Computed values

## CaLaPdAu [Amm2]
MACE-MPA-0 (machine-learned potential) results
GH: 20.85 GPa
Young's modulus E in the Hill approximation: 55.49 GPa
νH: 0.330
polycrystalline longitudinal elastic wave velocity vl: 3.262 km/s
isotropic aggregate VS: 1.642 km/s
θD from elastic constants: 185.3 K

## cubic Fe₂NiSn [F4̄3m]
r2SCAN+rVV10 results
ΔHf: 0.0 eV per atom

## orthorhombic Ag₂GeHgSe₂Te₂ [Fmm2]
PBEsol results
theoretical bandgap energy: 0.0 eV

## trigonal Sc₄SnTe₇ [P3̄m1]
rVV10 results
remark: without LO-TO splitting
top zone-centre optical mode: 232 cm⁻¹

## SrZrAs2O8 [C2/m]
optB88-vdW results
remark: doubtful
hole effective mass (harmonic mean over directions): 4.487 m_0

## tetragonal BiI₂LuO₂ [P4mm]
rVV10 results
elastic tensor component C13: 16.76 GPa
elastic tensor component C33: 36.04 GPa
elastic tensor component C44: 11.97 GPa
νH: 0.260

## monoclinic NbPt₂S₃Se₃ [Cm]
r2SCAN+D3(BJ)-ATM+SOC results
remark: doubtful: it includes the strain energy of another functional's geometry
ΔHf: -0.6 eV per atom

## orthorhombic Ba₂O₅Y₂ [Ima2]
HSE06 results
theoretical bandgap energy: 4.2 eV

## cubic HfO₈Zn₆ [Fm3̄m]
PBEsol+U results
K0: 151 GPa

## rhombohedral Ca₂O₆PbZr [R3]
r2SCAN results
relative permittivity εr (electronic contribution, averaged over directions): 4.541
isotropically averaged refractive index n(λ → ∞): 2.131
double refraction (ne − no): -0.034

## tetragonal AgAl₅Ni₄ [P4/mmm]
HSE06 results
ΔHf: -0.6 eV per atom

## monoclinic Bi₂SeTe₂ [P2₁/m]
PBEsol results
remark: without LO-TO splitting
top zone-centre optical mode: 154 cm⁻¹
expt.: Bi2SeTe2 (R-3m): highest zone-centre phonon = 155 cm⁻¹ (at 10 K, by Raman scattering, on a single crystal)

## tetragonal Ba₂HfS₄ [I4/mmm]
r2SCAN+rVV10 results
onset of the high-absorption region (α ≥ 10/μm): 2.499 eV
optical reflectivity at a wavelength of 589 nm: 24.14 %
n at 589 nm: 2.930
absorption index k at 589 nm: 0.075
n at 193 nm: 2.140
absorption index k at 193 nm: 1.366

## trigonal K₆O₂S [P3̄1m]
PBEsol results
ΔHf: -1.0 eV per atom

## monoclinic Ga₂In₂Se₃Te [Cm]
HSE06+D3(BJ) results
average electron effective mass: 0.13 m_0

## orthorhombic ordered Sc₀.₆₂₅Al₀.₃₇₅N [Immm]
PBEsol results
ΔHf: -1.7 eV per atom